Simulation summary

When O [P3221] is calculated with r2SCAN+D3(BJ), the cell volume per atom is 11.6 Å^3/atom.
When VS [Cmcm] is calculated with PET-OMat-S (machine-learned potential), the cell volume per atom is 13.3 Å^3/atom. Measurements on VS (P63/mmc) find a volume of 14.21 Å³/atom (diffraction).
When a sheet of NbWReS6 is calculated with GGA-PBEsol (remark: doubtful: it includes the strain energy of another functional's geometry), the enthalpy of formation is -0.94 eV per atom.
When Ba3HfNb2O9 [P4/mmm] is calculated with MACE-MPA-0 (machine-learned potential), the bulk elastic modulus is 156 GPa.
When Gd₂O₃ [P4̄m2] is calculated with GGA-PBEsol, the elastic modulus C44 is 28.14 GPa, the maximum local spin moment is 6.754 μ_B, the Hill-averaged Poisson ratio is 0.320, the aggregate compressional wave velocity V_P is 4.782 km/s, the polycrystalline shear wave velocity is 2.462 km/s and the θ_D from elastic constants is 326.4 K. Experiment gives Gd2O3 (C2/m) a Debye temperature of 362 K (polycrystal, from elastic constants, sonic resonance). Experiment gives Gd2O3 (cubic, Ia-3) a Poisson's ratio of 0.276 (293 K).
When Co6Pd [P-3m1] (-1.5% biaxial strain in the (0001) plane) is calculated with PET-OMat-S (machine-learned potential), the cell volume per atom is 11.3 Å^3/atom.
We ran PET-OMat-S (machine-learned potential) on Cd3MnS4 [Amm2] and found that its enthalpy of formation is -0.62 eV per atom.
We ran GGA-PBE on AlZrN₂ [P3̄m1] and found that its average DOS within approximately ±0.2 eV of the Fermi level is 0.242 states/eV per atom and its ⟨v_F⟩ is 7.013 10⁵ m/s.
We ran MACE-MPA-0 (machine-learned potential) on CoRu₂Si₆ [Immm] and found that its cell volume per atom is 14.2 Å^3/atom.
We ran MACE-MPA-0 (machine-learned potential) on a 2D form of MgPbO₂ and found that its softest optical mode frequency at q = 0 (negative if unstable) is 166.1 cm⁻¹.
We ran MACE-MPA-0 (machine-learned potential) on Cs₂NaInF₆ [Fm3̄m] and found that its cell volume per atom is 18.6 Å^3/atom. Experimentally, it has a volume of 17.65 Å³/atom (diffraction).
We ran r²SCAN on Mn₃NiN [Pm3̄m] (+1.5% uniaxial deformation along [001]) and found that its average DOS within approximately ±0.2 eV of the Fermi level is 0.602 states/eV per atom, its electron spin polarization in an energy window around E_F is 20.02 % and its maximum local spin moment is 3.232 μ_B.
We ran PET-OMat-S (machine-learned potential) on In₂GaSb₃ [I4̄m2] and found that its cell volume per atom is 34.3 Å^3/atom.
We ran GGA-PBEsol on Ag₂V₃S₆Te [P6̄2m] (-1.2% uniaxial deformation along [11̄00]) and found that its cell volume per atom is 16.8 Å^3/atom. As measured, unstrained Ag2V3S6Te (P-62m) has a volume of 17.74 Å³/atom (293 K, diffraction).
When Pd3Ir3GeSi2 [P-6] is calculated with rSCAN, the average DOS within approximately ±0.2 eV of the Fermi level is 0.611 states/eV per atom.
When CsRbAl₂Cl₆ [F4̄3m] is calculated with PET-OMat-S (machine-learned potential), the aggregate compressional wave velocity V_P is 3.437 km/s, the polycrystalline shear wave velocity is 1.773 km/s and the θ_D from elastic constants is 191.7 K.
When PbSi₉ [I4̄] is calculated with HSE06@PBE, the computed lowest direct band-gap energy E_dir is 1.587 eV.
We ran r²SCAN on TiGeSiO₆ [P2] (-3% uniaxial deformation along [010]) and found that its strain energy per atom is 2.903 meV per atom and its uniaxial tensile stress (negative in compression) is -1.787 GPa.
When 3C-SiC [F-43m] (+3% biaxial strain in the (001) plane) is calculated with GGA-PBE, the softest optical mode frequency at q = 0 (negative if unstable) is 738.8 cm⁻¹.
We ran r²SCAN on ordered CdSe₀.₅Te₀.₅ [R3̄m] (shear strain of +1.5% between the [11̄00] and [0001] directions) and found that its mean nearest-neighbour distance is 2.894 angstrom, its min. Se–1NN distance is 2.861 angstrom and its d_max from Se to its first coordination shell is 2.892 angstrom.
We ran r²SCAN on KLiMn₃O₇ [Fmmm] and found that its computed E_CBM − E_VBM over the mesh k-points only (may exceed the true E_g, taken as 0 if below 0.1 eV) is 1.18 eV.
When V₂Mo₂O₁₁ [R3̄m] is calculated with DFT-LDA, the computed energy band gap is 0.62 eV.
We ran GGA-PBE on Mn3Co6Ga2Sn [P-3m1] (remark: doubtful) and found that its magnetic moment per atom is 0.52 μB per atom.
When ordered Mg₀.₄Zn₀.₆O [Imm2] (+1% equibiaxial strain in (001), other strain components zero) is calculated with DFT-LDA, the harmonic mean of the directional hole effective masses is 1.226 mₑ.